First-principles data

Mg₂SrBa₂P₄ in #12 was studied in M06-SX, where its calculated minimum direct energy gap equals 0.980 eV.
Within DFT (PBEsol), Al₂Ga₃N₄P in #8 (-1% isotropic strain within the (010) plane) is found to have a calculated minimum direct energy gap of 0.679 eV.
PbHgS in #156 was studied in SCAN0, where its calculated minimum direct energy gap equals 1.973 eV.
AlCdIrTi in #216 was studied in DFT (PBEsol), where its calculated minimum direct energy gap equals 0.965 eV.
Within DFT (PBEsol), chalcopyrite ZnGeAs2 in I-42d is found to have a calculated minimum direct energy gap of 0.155 eV. In the lab, it shows a band gap of 1.15 eV (chalcopyrite, 300 K).
cubic boron monoarsenide in #216 was studied in r2SCAN+D3(BJ)-ATM, where its calculated minimum direct energy gap equals 3.447 eV. As measured, it has a smallest direct gap of 4.12 eV (zinc blende, 300 K, spectroscopic ellipsometry).
NaBC in #187 was studied in HSE03, where its calculated minimum direct energy gap equals 1.672 eV.
AlGa₂BAs₄ in #121 (at the lattice parameters of Ga₂AlBP₄) was studied in HSE06 hybrid DFT, where its calculated minimum direct energy gap equals 1.407 eV.
Within r2SCAN0, MgHfF6 in Fm-3m is found to have a calculated minimum direct energy gap of 10.97 eV.
BeZnSeTe in P3m1 was studied in GLLB-SC, where its calculated minimum direct energy gap equals 2.123 eV.
Ga₂MgS₃Se in #1 was studied in r2SCAN+rVV10, where its calculated minimum direct energy gap equals 3.088 eV.
Cd₃PBr₂Cl in #6 was studied in sX-LDA, where its calculated minimum direct energy gap equals 1.658 eV.
Within HSE06 hybrid DFT, HgLi₂Br₄ in #111 is found to have a calculated minimum direct energy gap of 3.362 eV.
LaAsO4 in I41/amd was studied in DD-RSH-CAM, where its calculated minimum direct energy gap equals 8.266 eV.
Within DD-r2SCANH, AlCd₂LiSe₄ in #82 (P = 4 GPa) is found to have a calculated minimum direct energy gap of 3.492 eV.
Within r2SCANh, Rb2SeCl4IBr in I4mm (+2.4% biaxial strain in the (110) plane) is found to have a calculated minimum direct energy gap of 2.890 eV.